ZnAl₂O₄ spinel (space group Fd3̄m) | rVV10 | C33: 274 GPa | C44: 136 GPa | C66: 136 GPa; vs experimental value: C44 = 139 GPa (spinel, single crystal, 298 K, Brillouin scattering)
body-centered cubic K | vdW-DF3-opt2 | C33: 4.4 GPa | C44: 2.9 GPa | C66: 2.9 GPa; vs experimental value: C44 = 1.88 GPa (single crystal)
zircon DyVO₄ | DFT (PBEsol) | C33: 327 GPa | C44: 46.3 GPa | C66: 17.3 GPa; vs experimental value: C66 = 15 GPa
Au1 Ga2 (space group Fm3̄m) | DFT-LDA | C33: 115 GPa | C44: 26.7 GPa | C66: 26.7 GPa
eitelite Na₂Mg(CO₃)₂ | optB86b-vdW | C33: 102 GPa | C44: 23.9 GPa | C66: 65.3 GPa
NdScO3 (space group Pnma) | PBE+D3 | C33: 279 GPa | C44: 85.4 GPa | C66: 101 GPa
dolomite CaMg(CO3)2 (space group R-3) | SCAN | C33: 121 GPa | C44: 45.0 GPa | C66: 72.8 GPa; vs experimental value: C33 = 113 GPa (dolomite, 298 K), C44 = 39.8 GPa (dolomite)
epsilon-FeSi | HSE06 hybrid DFT | C33: 295 GPa | C44: 132 GPa | C66: 132 GPa; vs experimental value: C44 = 139.2 GPa (single crystal, 6.5 K, ultrasonic pulse-echo)
α-Li2IrO3 (space group C2/m) | r²SCAN0 | C33: 195 GPa | C44: 52.8 GPa | C66: 68.1 GPa
H-phase Ti₂AlN | OFR2 | C33: 309 GPa | C44: 136 GPa | C66: 131 GPa
rock-salt TmTe (space group Fm-3m), 4f electrons in the valence | B3LYP | C33: 80.6 GPa | C44: 20.1 GPa | C66: 20.1 GPa; vs experimental value: C44 = 18.6 GPa
scheelite-type BaWO₄ (space group I4₁/a) | revPBE+D3 | C33: 77.9 GPa | C44: 26.7 GPa | C66: 32.1 GPa
Ni3V2O8 (space group Cmce) | optB88-vdW | C33: 220 GPa | C44: 59.3 GPa | C66: 62.4 GPa
altaite (PbTe) | HSE06 hybrid DFT | C33: 116 GPa | C44: 15.8 GPa | C66: 15.8 GPa; vs experimental value: C44 = 13.43 GPa (altaite, 298 K)
BeAlSiO4(OH) (space group P21/c) | AM05 | C33: 302 GPa | C44: 99.4 GPa | C66: 77.7 GPa
γ-Ge₃N₄ | vdW-DF-cx | C33: 372 GPa | C44: 222 GPa | C66: 222 GPa
body-centered cubic W | r²SCAN+D4 | C33: 565 GPa | C44: 156 GPa | C66: 156 GPa; vs experimental value: C44 = 151 GPa (bcc, single crystal, 298 K)
clinopyroxene LiCrGe₂O₆ (space group P2₁/c) | RPBE | C33: 141 GPa | C44: 54.3 GPa | C66: 61.7 GPa
cubic SrTiO₃ | BEEF-vdW | C33: 301 GPa | C44: 111 GPa | C66: 111 GPa; vs experimental value: C44 = 120.8 GPa (cubic perovskite, single crystal, 295 K, resonant ultrasound spectroscopy)
B4 W1 (space group P6₃/mmc) | optB86b-vdW | C33: 966 GPa | C44: 152 GPa | C66: 217 GPa
hcp Gd | vdW-DF-cx | C33: 75.6 GPa | C44: 20.6 GPa | C66: 24.2 GPa; vs experimental value: C33 = 71.23 GPa (single crystal, 300 K), C44 = 20.7 GPa (hcp, single crystal, 298 K)
monticellite (CaMgSiO₄) | BEEF-vdW | C33: 207 GPa | C44: 57.2 GPa | C66: 48.5 GPa
Eu1 Ge3 Ir1 (space group I4mm) | revPBE | C33: 149 GPa | C44: 35.6 GPa | C66: 38.8 GPa
NASICON-type RbTi₂(PO₄)₃ | DFT (PBEsol) | C33: 225 GPa | C44: 81.1 GPa | C66: 49.7 GPa